DFT results

Calculations on TlGaTe2 (thallium gallium ditelluride) in I4/mcm, no. 140 with r2SCAN+D4 yield a longitudinal sound velocity of 2.60 km/s, a transverse sound velocity of 1.50 km/s and a Debye temperature (ΘD) of 156 K. Experimentally, it has a Debye temperature of 155 K (TlSe type).

Calculations on orthorhombic dibarium silicate in Pnma, no. 62 with vdW-DF-cx yield an atomic volume of 15.7 Å³ per atom. In experiments on it, the volume is 15.84 Å³/atom (diffraction).

Calculations on Ba2Cu3O4Cl2 in I4/mmm, no. 139 with r2SCAN+U yield an atomic volume of 19.4 Å³ per atom. In experiments on it, the volume is 19.10 Å³/atom (diffraction).

With G0W0@r2SCAN, plus r2SCAN's shift by spin-orbit coupling, we obtain for K3Ta2AsS11 in Cc (on the r2SCAN structure) a computed minimum direct band gap of 3.38 eV. Experiment gives it an optical gap of 2.21 eV (powder, electronic absorption spectroscopy).